First-principles data

| formula | space group | case | functional | remark | result | lab value |
|---|---|---|---|---|---|---|
| orthorhombic Sn3CoMn2 | Cmmm | - | DFT (r2SCAN) | - | density of electronic states g(E) within roughly 0.4 eV on either side of the Fermi level 0.535 states/eV per atom; spin polarization ratio near the Fermi energy -11.06 %; maximum site-projected spin moment 3.515 μB | - |
| tetragonal Mg3BN3 (magnesium boronitride) | P4/mmm | (110) surface, d_slab = 6.5 Å | SCAN+rVV10 | doubtful: it includes the strain energy of another functional's geometry | surface energy 0.97 J m⁻² | - |
| AlB2-type tantalum diboride(11-20) surface | P6/mmm | d_slab = 9.3 Å | PET-OMat-S (machine-learned potential) | - | surface energy 2.48 J m⁻² | - |
| tetragonal Mn5V4Nb(110) surface | P4/mmm | d_slab = 4.1 Å | DFT (r2SCAN) | doubtful | density of electronic states g(E) within roughly 0.2 eV on either side of the Fermi level 0.899 states/eV per atom; spin polarization ratio near the Fermi energy -27.51 %; maximum site-projected spin moment 3.221 μB | - |
| Ti3SiN2 | P63/mmc | neutral O interstitial, 48-atom cell | hybrid DFT (HSE06) | - | density of electronic states g(E) within roughly 0.4 eV on either side of the Fermi level 0.286 states/eV per atom | - |
| trigonal OsBaTeO6 | P312 | neutral Ba self-interstitial, 27-atom cell, μi = μi(pure element) | hybrid DFT (HSE06) | doubtful: it includes the strain energy of another functional's geometry | ΔEf -1.42 eV | - |
| RbNaCdSe2 | Cccm | - | DFT-PBEsol | - | polycrystalline shear wave velocity 1.309 km/s; Debye temperature (elastic) 141.6 K | - |
| Zr2N2Te | P63/mmc | (11-20) surface, 5.5 Å film | DFT-PBEsol | - | calculated band-gap energy 0.72 eV | - |
| Fe2Co | I4/mmm | - | DFT-PBEsol | - | density of electronic states g(E) within roughly 0.4 eV on either side of the Fermi level 0.684 states/eV per atom; spin polarization ratio near the Fermi energy -30.35 %; maximum site-projected spin moment 2.620 μB | - |
| cubic AlMn2Mo | Fm-3m | neutral Mn on the Mo site, cell size N_atoms = 32 | DFT (r2SCAN) | doubtful | density of electronic states g(E) within roughly 0.4 eV on either side of the Fermi level 0.506 states/eV per atom; maximum site-projected spin moment 3.527 μB | - |
| hexagonal Ni2Ti | P6_3/mmc | Co on the Ni site (site 1 of 2), 1 of 24 replaced | DFT-PBEsol | - | density of electronic states g(E) within roughly 0.4 eV on either side of the Fermi level 1.359 states/eV per atom | - |
| hexagonal Ni2Si (dinickel silicide) | P-62m | - | DFT (r2SCAN) | - | mean atomic volume 10.7 A^3/atom | Ni2Si (P63/mmc): volume 10.51 Å³/atom (diffraction) |
| ScTe | P63/mmc | Se substituting for Te (site 2 of 2), 1 in 16 | PBEsol+SOC | - | density of electronic states g(E) within roughly 0.4 eV on either side of the Fermi level 0.640 states/eV per atom | - |
| trigonal H2P2ZrO6 | P-3 | 2D sheet, N = 2 layers | DFT (LDA) | - | E_vac − E_VBM 6.98 eV | - |
| tetragonal Ag2ScSb | P4/mmm | Ta on the Sc site, 1 of 8 replaced | MACE-MPA-0 (machine-learned potential) | - | substitution energy E_sub 2.53 eV | - |
| monoclinic SrPSe3(100) surface | P2_1/c | d_slab = 11.5 Å | hybrid DFT (HSE06) | - | E_vac − E_CBM 2.94 eV | - |